First-principles data

As measured, SrO (Fm-3m) has a smallest direct gap of 5.79 eV (at X, at an unstated temperature, by optical measurements, on a single crystal).
Q: What does GW (G₀W₀@PBE) give for strontium monoxide (P63/mmc) (wurtzite-type initial configuration)?
A: The calculated minimum direct energy gap is 4.084 eV.

Q: What does HSE06@PBE give for monoclinic zirconium(IV) molybdate (C2/c) (uniaxial strain ε = +2% along [100])?
A: The calculated minimum direct energy gap is 4.684 eV.

Experimentally, LaScO3 (Pnma) has a band gap of 6.0 eV (onset of optical conductivity).
Task: estimate the HSE06 result for LaScO3 (P3m1).
Answer: calculated minimum direct energy gap 5.441 eV

Q: What does PBEsol+D3(BJ) give for InGaAlAs3 (Imm2) (uniaxial strain ε = -0.5% along [010])?
A: The calculated minimum direct energy gap is 0.195 eV.

Experiment gives unstrained FeSi (cubic FeSi (B20), P213) a smallest direct gap of 0.07 eV (single crystal, 7 K, spectroscopic ellipsometry).
Task: estimate the PBEsol result for ε-FeSi (P213) (+0.8% biaxial strain in the (001) plane) (remark: doubtful: the gap is so narrow that the bands may be crossed or inverted).
Answer: calculated minimum direct energy gap 0.140 eV

Task: estimate the HSE06@PBE result for ordered Cd0.75Zn0.25S (Pm) (+1% (001) biaxial strain).
Answer: calculated minimum direct energy gap 2.186 eV

Task: estimate the r²SCAN+D3(BJ) result for In3GaSe2S2 (P3m1) (+3% (0001) biaxial strain).
Answer: calculated minimum direct energy gap 0.446 eV

Task: estimate the HSE06@PBE result for ordered AlP0.5As0.5 (R3m) (uniaxial strain ε = +1.5% along [0001]).
Answer: calculated minimum direct energy gap 2.983 eV

Task: estimate the LDA result for GeSnO3 (Amm2).
Answer: calculated minimum direct energy gap 2.008 eV

Task: estimate the PBE result for TlSbO2 (P4mm).
Answer: calculated minimum direct energy gap 1.632 eV

Task: estimate the HSE06@PBE result for ordered Ge0.25Si0.75O2 (C2).
Answer: calculated minimum direct energy gap 6.932 eV

Task: estimate the GW (G₀W₀@PBE) result for GaAlSb2 (P3m1).
Answer: calculated minimum direct energy gap 0.775 eV